With DFT (r2SCAN), we obtain for Sr2VGeO6 (No. 225) (sheared by +2.25% between the [001] and [110] axes) a density of states within about 0.2 eV of the Fermi energy of 0.313 states/eV per atom, a spin polarization near the Fermi level of 100 % and a largest atomic spin magnetic moment of 1.029 μB. Calculations on MgAg2GeSe4 (Ama2) with BLYP (remark: doubtful: it includes the strain energy of another functional's geometry) yield a total energy with respect to the I-4-ordered phase of 11.10 meV per atom. Calculations on Al2SSeTe (No. 1) (ordered P1 structure with 62% unlike-atom pairs) with MS2 (remark: doubtful: it includes the strain energy of another functional's geometry) yield a total energy with respect to the Cm-ordered phase of -12.40 meV per atom. Calculations on A15 Nb3Au with DFT (r2SCAN) yield a lattice parameter along the a axis of 5.214 Å, a crystal density of 11.14 g/cm³, an average distance from each atom to its closest neighbor of 2.684 Å, a distance from gold to the closest atom in its first coordination shell of 2.915 Å and a first-shell Au bond distance (max.) of 2.915 Å. Experimentally, it has a = 5.21 Å (A15). Calculations on Ru6Co6CuNi3 (Fmm2) with DFT (PBEsol) yield a density of states within about 0.4 eV of the Fermi energy of 1.288 states/eV per atom, a spin polarization near the Fermi level of -12.30 % and a largest atomic spin magnetic moment of 1.432 μB. With PBEsol+SOC, we obtain for Ag6Pd (R-3) a density of states within about 0.2 eV of the Fermi energy of 0.296 states/eV per atom. With hybrid DFT (HSE06), we obtain for Rh2CoAs (No. 139) an average volume per atom of 13.4 A^3/atom. Calculations on In3Al2P3Sb2 (Imm2) with MACE-MPA-0 (machine-learned potential) yield an average volume per atom of 27.5 A^3/atom. Calculations on Mn5Co6Cd (No. 65) with DFT (PBEsol) yield a crystal density of 8.895 g/cm³, an average distance from each atom to its closest neighbor of 2.398 Å, a lattice parameter along the a axis of 4.000 Å, a lattice parameter b of 12.01 Å, a unit-cell parameter c of 5.754 Å and an avg. NN distance at the Cd site (8 neighbors) of 2.564 Å. With SevenNet-0 (machine-learned potential), we obtain for Cu6MoO8 (No. 200) ([110] axis strained by -3.6%, remaining dimensions unchanged) an energy difference ΔE with respect to the unstrained lattice of 6.786 meV per atom and a σ (uniaxial, tension positive) of -5.320 GPa. Calculations on SrLaZn2Si2 (P-3m1) with PET-OMat-S (machine-learned potential) yield an average volume per atom of 23.5 A^3/atom. Calculations on Cs2ThCl6 (No. 225) with DFT (r2SCAN) yield a formation energy per atom of -2.47 eV atom⁻¹. As measured, Cs2ThCl6 (P-3m1) has a formation enthalpy of -2128 kJ/mol (298 K, solution calorimetry in hydrochloric acid).